How well do first-principles methods describe C9H8O4S (P-1)?

Volume: calculated: r²SCAN+rVV10 9.86 Å³/atom | experiment: 10.56 Å³/atom (296 K, diffraction)